Simulation summary

Ga2SeS (R3m), -1% biaxial strain in the (0001) plane | r2SCAN+D3(BJ) | volume 22.6 Å³ per atom
Co4AuGa5 (P4/mmm) | LAK (remark: doubtful: it includes the strain energy of another functional's geometry) | formation energy -0.01 eV per atom
Pb3Zn2S5 (I-4m2) | GGA-PBEsol | formation energy -0.42 eV per atom
Ta2Cr3Ni (R-3m) | PET-OMat-S (machine-learned potential) | formation energy -0.12 eV per atom
U2RuC2 (I4/mmm) | GGA-PBEsol | magnetic moment 0.05 μB per atom
B7NP6 (I-4m2), +1.5% biaxial strain in the (001) plane | mBJ | electron effective mass 0.40 electron masses
Co3Sn2AgIn2 (R3m) | BEEF-vdW | density of states within about 0.2 eV of the Fermi level 0.542 states/eV per atom | spin polarisation near the Fermi level 9.49 % | largest spin moment on one atom 0.665 μB
Pt3Se4Te2 (Cm), at 6 GPa | LDA | density of states within about 0.2 eV of the Fermi level 0.336 states/eV per atom
C12Cl8N4S2 (C2/m) | SevenNet-l3i5+D3(BJ) (machine-learned potential) (remark: doubtful: it relaxed to a cell whose proportions differ from the given one's by over 8%) | formation energy 0.15 eV per atom
A-site-ordered spinel CuInCr4Se8, spins parallel | LDA | magnetic moment 0.84 μB per atom
fcc Ga | GGA-PBEsol | volume 17.7 Å³ per atom; vs lab value: Ga (Cmcm): volume 18.63 Å³/atom (220 K, diffraction)
Fe7Rh3PdNi3 (P4mm), on the lattice of Fe7Co3PdNi3 | GGA-PBEsol | magnetic moment 1.41 μB per atom
Mg6GeO8 (Fm-3m) | GGA-PBEsol | shear modulus (Hill average) 106.4 GPa | Young's modulus (Hill average) 256.4 GPa | elastic constant C11 262.0 GPa | elastic constant C12 86.71 GPa | elastic constant C44 121.1 GPa
ScAlSi2 (P-3m1), on the lattice of YAlSi2 | GGA-PBEsol | mean distance to the nearest neighbour 2.569 Å | mean distance from the Sc site to its 9 nearest neighbours 2.954 Å
Y4AgAl3 (Pmm2) | PET-OMat-S (machine-learned potential) (remark: without LO-TO splitting) | highest zone-center phonon 301 cm⁻¹
LiSc2BiO6 (R3), -0.75% biaxial strain in the (0001) plane | GGA-PBEsol | energy relative to the unstrained cell 1.086 meV/atom | mean in-plane stress, positive in tension -1.970 GPa